Simulation summary

compound & symmetry & system & functional & volume per atom [A^3/atom] & expt. \\
\hline
La2RhAl4Ge2 & I4/mmm & - & r2SCAN+D3(BJ)+SOC & 20.5 & - \\
C17H15NO4 & P1 & at 4.5 GPa & BEEF-vdW & 8.3 & C17H15NO4 (P1) at ambient pressure: volume = 10.02 Å³/atom (293 K, diffraction) \\
ordered W0.5Mo0.5Se2 & No. 38 & - & r2SCAN+D3(BJ) & 20.5 & - \\
C48H26N20 & No. 2 & P = 1.5 GPa & r2SCAN+D3(BJ) & 9.7 & C48H26N20 (P-1) at ambient pressure: volume = 10.90 Å³/atom (200 K, diffraction) \\
Cr4RhPt & No. 216 & - & DFT (PBEsol) & 12.1 & - \\
Y2CoNi4Sn3 & P-4m2 & - & DFT (PBEsol) & 17.5 & - \\
Ca4HfPtO8 & No. 10 & -3% isotropic strain within the (010) plane & PET-OMAD-S (machine-learned potential) & 12.1 & - \\
beta-Li3TaO4 & No. 15 & P = 5 GPa & MACE-MPA-0 (machine-learned potential) & 9.3 & Li3TaO4 (C2/c) at ambient pressure: volume = 9.43 Å³/atom (293 K, diffraction) \\
ScO2 & No. 12 & -2.4% isotropic strain within the (001) plane & SevenNet-l3i5+D3(BJ) (machine-learned potential) & 10.3 & - \\
MgV5O12 & No. 5 & uniaxial strain ∥ [100]: -1% & DFT (r2SCAN) & 13.3 & - \\
Zr2IrNi3 & No. 166 & - & DFT (r2SCAN) & 14.5 & - \\
TaW2S6 & No. 8 & - & rev-vdW-DF2 & 18.2 & - \\